At the PBEsol level, trigonal SnSi5C6 (P3m1) (at 1.5 GPa) shows a direction-averaged hole mass m_h (harmonic mean) of 0.611 m_0.
At the PET-OMat-S+D3(BJ) (machine-learned potential) level, monoclinic MgCdCl4 (P2/m) shows a formation energy from the elements of -1.74 eV atom⁻¹.
At the PET-OMAD-S (machine-learned potential) level, hexagonal Ge3C2Si (P6_3/mmc) shows an average volume per atom of 12.8 Å3/atom.
At the MACE-MPA-0 (machine-learned potential) level, tetragonal Sr2RuNbO6 (I4/m) (-2% uniaxial strain along [110]) shows an average volume per atom of 13.0 Å3/atom.
According to r2SCAN, rhombohedral Cd3InAlO6 (R3m) (remark: doubtful: it includes the strain energy of another functional's geometry) has a formation energy from the elements of -1.55 eV atom⁻¹.
At the PBEsol level, ErSi2 (P6/mmm) (-3% biaxial strain in the (0001) plane) shows a spin polarization around the Fermi energy of -84.39 %, a max. atomic spin moment m_s of 2.387 μB and a ⟨σ_∥⟩ (tension positive) of -7.918 GPa.
At the WC level, Sr2NbSnO6 (P4/mmm) shows an average volume per atom of 13.6 Å3/atom.
At the SevenNet-l3i5+D3(BJ) (machine-learned potential) level, monoclinic hafnium silicate (P2) shows an average volume per atom of 15.3 Å3/atom. Experimentally, HfSiO4 (I41/amd) has a volume of 10.73 Å³/atom (diffraction).
At the PW91 level, tetragonal HfSnC2O8 (I-4m2) (at 1.5 GPa) shows a direction-averaged hole mass m_h (harmonic mean) of 2.140 m_0.
At the PBE level, NaCl-type lithium hydride (+1% uniaxial strain along [111]) shows a length of lattice vector a of 4.014 angstrom, a crystal density of 0.816 g/cm3, a mean NN distance of 2.007 angstrom, a shortest bond length from H to its first coordination sphere of 2.007 angstrom, a longest H–X distance (X = first-shell neighbor) of 2.007 angstrom and a mean lateral strain ε_lat of -0.033 %. When unstrained LiH (NaCl type, Fm-3m) is measured, a = 4.083 Å (298 K, 7Li isotope, x-ray diffraction). When unstrained LiH (cubic, Fm-3m) is measured, the density is 0.78 g/cm³ (298 K).
According to PBE, tetragonal BaSr2PAs (P4mm) has a calculated band gap E_g of 1.15 eV.
According to PET-OMat-S (machine-learned potential), HfZr2VN4 (C2/m) has a formation energy from the elements of -1.59 eV atom⁻¹.
According to PET-OMat-S (machine-learned potential), trigonal RuWN2 (P3m1) has an average volume per atom of 11.5 Å3/atom.
According to HSE06@PBE, tetragonal HfZrGe2O8 (I-4) (-0.8% biaxial strain in the (001) plane) has a calculated direct gap E_g,dir of 6.028 eV.
At the HSEsol level, LaYGa2O6 (P4/mmm) shows a calculated direct gap E_g,dir of 4.934 eV.
According to PBE, cubic NiWMoAl (F-43m) has a Debye temperature from elastic constants of 291.7 K.